Simulation summary

PET-OMat-S (machine-learned potential) predicts that Zr5AlC2 (P-6m2) has a lowest Γ-point phonon frequency excluding acoustic modes (imaginary reported as negative) of 52.16 cm⁻¹.
r2SCAN predicts that cubic LaAu5 (F-43m) has a crystal density of 15.25 g/cm3, a mean nearest-neighbour distance of 2.936 angstrom, a cell length a of 7.881 angstrom and an average first-shell bond length around the Au site of 2.993 angstrom.
TASK gives monoclinic Y2GaAlN4 (C2/m) (+1% uniaxial strain along [010]) (remark: doubtful) a CBM effective mass of 0.39 m_e.
PBEsol predicts that K3SF (Pm-3m) has a reciprocal of the direction-averaged inverse hole effective mass of 0.956 m_e, an isotropic shear modulus μ (Hill approximation) of 15.79 GPa, a VRH Young's modulus of 39.59 GPa, an elastic tensor component C11 of 62.89 GPa and an elastic tensor component C12 of 8.70 GPa.
PET-OMAD-S (machine-learned potential) predicts that Cs2AgSiBr5Cl (I4mm) has a K0 of 29 GPa.
EAM (force field) gives monoclinic FeNi8Au2 (C2/m) an isotropic shear modulus μ (Hill approximation) of 49.74 GPa, a VRH Young's modulus of 133.9 GPa, a Poisson's ratio νH in the Hill approximation of 0.346, a longitudinal wave velocity of the polycrystalline aggregate of 4.280 km s⁻¹, a polycrystalline transverse sound velocity of 2.076 km s⁻¹ and an elastic Debye temperature θD of 303.1 K.
PBEsol+DMFT gives tetragonal MnFePt2Ni4 (P-4m2) a max. long-lived d moment (PM state) of 3.635 μB and a largest instantaneous d-shell moment m_inst of 3.787 μB.
PBEsol+D3(BJ) gives tetragonal ordered Mg0.4Hg0.6S (I-4m2) (remark: doubtful: it relaxed to a cell whose proportions differ from the given one's by over 8%) a CBM effective mass of 0.12 m_e.
r2SCAN gives tetragonal Ti4CrN4 (I4/m) (+2.4% biaxial strain in the (001) plane) an electronic density of states near the Fermi level (within about 0.2 eV) of 0.523 states/eV per atom, a spin polarization around the Fermi energy of -0.23 %, a largest atomic spin magnetic moment of 2.476 μB, a strain energy per atom of 12.03 meV atom⁻¹ and a mean in-plane stress σ∥ (positive = tensile) of 6.935 GPa.
rigid-ion Morse (force field) predicts that SrAl2O4 (P21/m) has an average volume per atom of 11.1 Å^3/atom. Experimentally, SrAl2O4 (P21) has a volume of 13.71 Å³/atom (diffraction).
PBEsol predicts that rutile hafnium oxide has a crystal density of 9.444 g/cm3, a mean nearest-neighbour distance of 2.076 angstrom, a cell length a of 4.811 angstrom, a c-axis length of 3.198 angstrom and an average distance from the Hf site to its 6 nearest neighbors of 2.077 angstrom. Experiment gives HfO2 (phase not stated) a density of 10.108 g/cm³ (X-ray diffraction).
PET-OMat-S (machine-learned potential) gives tetragonal TaRu5CoAl5 (I-4m2) (remark: without LO-TO splitting) a maximum zone-center phonon frequency (no LO-TO splitting) of 357 cm⁻¹.